[r2SCAN+rVV10] LaInBi (space group P4/nmm, No. 129): formation energy = -0.83 eV/atom
[r²SCAN] V2Ni3Si (space group P63/mmc): formation energy = -0.43 eV/atom
[r²SCAN] BaAl2O4 (space group R-3m, No. 166): formation energy = -3.25 eV/atom; vs measured: BaAl2O4 (P63): formation enthalpy -2324 kJ/mol, or -3.441 eV/atom (298 K, Kubaschewski's thermochemical tables)
[r²SCAN] Zr3Rh2CuSn3 (space group Imm2, No. 44): formation energy = -0.74 eV/atom